DFT results

1. zinc pyroarsenate (C2/c): r²SCAN density 4.84 g/cm³, energy above competing phases 0 meV/atom, cohesive energy 4.08 eV/atom
2. W9C4 (R32), (10-11) facet: r²SCAN surface energy 2.88 J/m2
3. Rh2Bi (Fm-3m): r²SCAN volume 19.4 Å³/atom
4. LiCuO2 (C2/m): r²SCAN volume 9.3 Å³/atom
5. K2ZnO2 (Ibam): HSE calculated band gap 3.72 eV
6. LiCa2Mg12Ni4AlO20 (P-1), (001) facet: r2SCAN+U+rVV10 semilocal electron affinity 0.47 eV, semilocal ionisation energy 4.24 eV
7. Pb4BiMn5Te10 (C2/m): r2SCAN+rVV10 net magnetic moment 0.00 μB/atom
8. BN (F-43m): r2SCAN+rVV10 density 3.51 g/cm³, cohesive energy 6.94 eV/atom; vs expt.: density 3.48 g/cm³ (cubic, theoretical full density), cohesive energy 6.76 eV per atom (with the zero-point energy taken out)
9. silicon carbide (R-3m): r²SCAN volume 10.5 Å³/atom; vs expt.: SiC (R3m): volume 10.35 Å³/atom (diffraction)
10. AlGeSe3 (R-3): HSE06+D3 calculated least direct gap 2.62 eV, calculated band gap with spin-orbit coupling 2.23 eV, density 5.12 g/cm³, energy above competing phases -9 meV/atom
11. Sr4ZrIr2O9 (P321): HSE calculated least direct gap 3.59 eV, calculated band gap with spin-orbit coupling 3.29 eV
12. Hf23Sn12 (P-62m), spin-paired calculation: r²SCAN formation energy -0.30 eV/atom